Computed values

* intermetallic Ni3Ru2Pt4 (C2/m): r2SCAN saturation magnetisation μ_0M_s 0.45 T, spin polarization at the Fermi level 4 %
* Zr8ZnSn2 (C2/m): r2SCAN saturation magnetisation μ_0M_s 0.045 T, spin polarization at the Fermi level 8 %
* CuFeRhO4 (copper iron rhodium oxide) (P4122): r²SCAN+U saturation magnetisation μ_0M_s 0.62 T
* antiperovskite Fe3RhN (Pm-3m): r2SCAN saturation magnetisation μ_0M_s 1.98 T, spin polarization at the Fermi level -78 %; vs lab value: net moment = 1.66 μB/atom (from the saturation magnetisation)
* Co3Ge (cobalt germanide) (P63/mmc): r2SCAN saturation magnetisation μ_0M_s 1.13 T, spin polarization at the Fermi level -52 %
* LaAl2AmO6 (lanthanum aluminum americium oxide) (Imm2): r2SCAN saturation magnetisation μ_0M_s 0.65 T
* Ti5Ga2Sn2 (P21/c): r2SCAN saturation magnetisation μ_0M_s 0.13 T, spin polarization at the Fermi level -3 %
* intermetallic Ba4AuZn2 (Cmcm): r2SCAN saturation magnetisation μ_0M_s 0.008 T, spin polarization at the Fermi level -3 %
* RbTl2PuBr6 (rubidium thallium plutonium bromide) (P21/c): r²SCAN+U saturation magnetisation μ_0M_s 0.15 T
* CsBeCrTe3 (cesium beryllium chromium telluride) (Cmcm): r²SCAN+rVV10 saturation magnetisation μ_0M_s 0.19 T, spin polarization at the Fermi level 73 %
* Magnéli phase V6O11: r²SCAN+U saturation magnetisation μ_0M_s 0.54 T
* NiMn2Te4 (nickel manganese telluride) (Fd-3m): r2SCAN saturation magnetisation μ_0M_s 0.42 T, spin polarization at the Fermi level 77 %